Simulation summary

DFT-LDA predicts that a sheet of B6C3SeS2 (remark: doubtful: it includes the strain energy of another functional's geometry) has an energy of mixing from B2CSe and B2CS as such sheets of -11.35 meV/atom.
DFT (PBEsol) predicts that zinc blende ZnS (space group #216) has a lattice constant a of 5.361 Å. In the lab, it shows a = 5.409 Å (cubic).
DFT (PBEsol) gives a (110) film of HfCo (about 9 Å thick, with Ga for the outermost Hf) a net magnetic moment of 0.30 μB/atom.
DFT (PBEsol) predicts that InYSc2O6 (space group #146) (remark: doubtful: it includes the strain energy of another functional's geometry) has an energy of mixing from ScInO3 and ScYO3 in the R3c structure of 10.22 meV/atom.
PBE+D3(BJ) gives MoW3Se3S3Te2 (space group #6) a mean electron effective mass of 0.61 m_e.
DFT (PBEsol) predicts that Ti2GeO6 (space group #5) has a volume of 17.1 Å³/atom.
DFT (PBE) predicts that the AlAs(110) surface (4.0 Å thick film) has a surface energy of 0.57 J/m2.
MACE-MPA-0 (machine-learned potential) predicts that Ga2InSc3N6 (space group #146) has a transverse speed of sound in a polycrystal of 3.161 km/s and an elastic Debye temperature of 440.0 K.
r2SCAN meta-GGA gives the PtHfGe2(100) surface (space group #31) (7.6 Å thick film) a work function of 4.40 eV.
HSE06@PBE predicts that a sheet of 2H-MoTe2 (space group P63/mmc) (1 layer) has an electron affinity of 3.30 eV. As measured, MoTe2 (P63/mmc) has an electron affinity of 4.14 eV (film, 5.6 nm, UPS valence edge combined with the Tauc gap).
DFT (PBE) gives TiGeSi (space group F222) a density of states within about 0.2 eV of the Fermi level of 0.373 states/eV per atom.
GLLB-SC predicts that SnSi2Ge3 (space group #119) has a hole mass (harmonic mean over directions) of 0.104 m_e.
SevenNet-0 (machine-learned potential) gives a neutral vacancy on the Co sublattice (V(Co)) in PdCo3Fe4 (space group #229) (32-atom supercell, referenced to the pure elements) a formation energy of 1.30 eV.
PBE+D3(BJ) gives a sheet of BiSbTe3 (space group P2/m) (3 layers) an ionization energy of 4.73 eV.
vdW-DF2 gives a Cl atom occupying an O lattice site (Cl(O)) (site 2 of 7) in Ta3LaO9 (space group #12) (1 in every 18 substituted) (remark: doubtful: it includes the strain energy of another functional's geometry) a substitution energy of 3.35 eV.
PBE+D3(BJ) gives the (11-20) surface of Al2CTe (space group R3m) (9.1 Å film) an electron affinity of 3.94 eV.
WC gives the (10-10) surface of Hf2ZrC3 (space group P-3m1) (11.4 Å film) a density of states within about 0.2 eV of the Fermi level of 0.481 states/eV per atom.
HSE06@PBE gives the (001) surface of BaAg2SnS4 (space group I222) (8.3 Å film) a calculated smallest direct gap of 2.301 eV.
DFT-LDA predicts that the bcc Au(111) surface (7.5 Å thick film) (remark: doubtful: it includes the strain energy of another functional's geometry) has a surface energy of 1.45 J/m2. Measurements on Au (Fm-3m) find a mean surface energy of 1.41 J/m² (at melting point, in vacuum, zero creep).
DFT (PBE) predicts that Zn substituting for Au in W2AuAl5 (space group P4/mmm) (1 in 4) has a lattice constant a of 3.872 Å, a lattice constant c of 8.289 Å, a mean distance from the doped site to its 12 nearest neighbours of 2.748 Å and a change in volume per atom of -1.225 %.
DFT-LDA predicts that a freestanding sheet of HfSeTe (space group #156) (number of layers: 3) has a density of states within about 0.2 eV of the Fermi level of 0.234 states/eV per atom.
vdW-DF-C09 gives the AlLaCaO4(100) surface (space group #107) (9.3 Å thick film) an ionization energy of 4.42 eV.
HSE06 hybrid DFT predicts that the (0001) surface of β-Si3N4 (space group P63/m) (4.4 Å film) has a calculated band gap of 2.51 eV. Measurements on bulk Si3N4 (amorphous) find a band gap of 5.0 eV (stoichiometric).
r2SCAN meta-GGA predicts that hexagonal GeO2 (remark: doubtful: it includes the strain energy of another functional's geometry) has a formation energy of -1.73 eV/atom. Measurements on it find a formation enthalpy of -131.7 kcal/mol (quartz type).